Simulation summary

HfS$_5$SeSn$_2$ (P3m1, #156) by r2SCAN+D3(BJ) → volume 23.3 Å³/atom
LiMo$_3$O$_4$ (Cmmm, #65), at a pressure of 20 GPa by LDA → volume 8.6 Å³/atom
NbO$_2$SeSr (P4/mmm, #123), at a pressure of 5 GPa by PET-MAD-S 1.6 (machine-learned potential) → volume 16.8 Å³/atom
breithauptite (nickel antimonide) (P6$_3$/mmc, #194) by PBE → volume 17.6 Å³/atom; vs measured: volume = 17.22 Å³/atom (diffraction)
Cd$_3$Se$_2$Te (Cmc2$_1$, #36), -2.4% [100] uniaxial strain by bond-order (force field) → volume 29.3 Å³/atom
RuCo (R-3m) by MACE-MPA-0 (machine-learned potential) (remark: not the ground state) → volume 12.6 Å³/atom
CCrPTi (Pm, #6) by PBEsol → volume 11.2 Å³/atom
ordered Mg$_{0.5}$Cd$_{0.5}$S (R3m, #160), +1.5% equibiaxial strain in (10-10) by MACE-MPA-0 (machine-learned potential) → volume 25.1 Å³/atom
Al$_2$LaO$_6$Sc (P-3m1, #164) by PBEsol → volume 11.8 Å³/atom
Pt3PdSi4 (Pm) by PET-OMat-S (machine-learned potential) → volume 15.3 Å³/atom
4H-cadmium(II) iodide by PBEsol+D3 → volume 34.3 Å³/atom; vs measured: CdI2 (P3m1): volume = 35.47 Å³/atom (diffraction)
rock-salt zirconium monocarbide by PBEsol → volume 12.7 Å³/atom; vs measured: volume = 12.98 Å³/atom (298 K, diffraction)
CrO$_4$VZn (Imma, #74) by PBEsol → volume 10.2 Å³/atom
fcc platinum, at a pressure of 1.5 GPa by EAM (force field) → volume 15.0 Å³/atom; vs measured: Pt (Fm-3m) at ambient pressure: volume = 15.08 Å³/atom (diffraction)
ZrSiO$_4$ (zirconium orthosilicate) (P2$_1$/m, #11) by MACE-MPA-0 (machine-learned potential) → volume 11.1 Å³/atom; vs measured: ZrSiO4 (I41/amd): volume = 10.94 Å³/atom (diffraction)
Cu$_2$Nb$_4$O$_{11}$ (C2/m, #12) by PBEsol → volume 13.7 Å³/atom
ordered Ge$_{0.5}$Si$_{0.5}$O$_2$ (P2$_1$/c, #14), -0.5% [100] uniaxial strain by rigid-ion Morse (force field) → volume 8.9 Å³/atom
WN2 (P63/mmc), -1.2% uniaxial strain along [0001] by PBE → volume 9.6 Å³/atom; vs measured: unstrained WN2 (R-3m): volume = 13.18 Å³/atom (diffraction)
Cd$_2$MgO$_4$Zn (P3m1, #156) by PBE → volume 14.5 Å³/atom
2H-gallium(III) arsenide by revPBE → volume 24.5 Å³/atom; vs measured: GaAs (F-43m): volume = 22.59 Å³/atom (diffraction)
Pb$_3$Te$_4$Zn (R-3m, #166), at a pressure of 6 GPa by PBEsol → volume 27.6 Å³/atom
IrCu2Al (R3m), at 5 GPa by PBEsol → volume 12.4 Å³/atom
B2 cobalt aluminide by WC → volume 11.2 Å³/atom
HfN$_2$Nb (P-6m2, #187) by r2SCAN → volume 11.1 Å³/atom
InPt$_2$ (P6$_3$/mmc, #194), at a pressure of 20 GPa by LDA → volume 15.1 Å³/atom
YInN2 (R-3m) by PET-OMat-S (machine-learned potential) → volume 13.9 Å³/atom
BrCl$_2$Na$_3$ (P-6m2, #187), +3% equibiaxial strain in (0001) by SevenNet-0 (machine-learned potential) → volume 26.0 Å³/atom
ZrMo3N4 (P-3m1) by r2SCAN → volume 10.5 Å³/atom
MgHg2ZnO4 (Pmmm) by MACE-MPA-0 (machine-learned potential) → volume 13.0 Å³/atom
high quartz (silicon dioxide), +0.5% [11-20] uniaxial strain by non-SCC DFTB (tight binding) → volume 13.0 Å³/atom; vs measured: unstrained SiO2 (P6222): volume = 13.23 Å³/atom (diffraction)
TiNbRu4PtAl3 (Amm2) by PBEsol → volume 14.1 Å³/atom
Eu$_2$In$_8$Ir (P4/mmm, #123) by PBE+U → volume 25.7 Å³/atom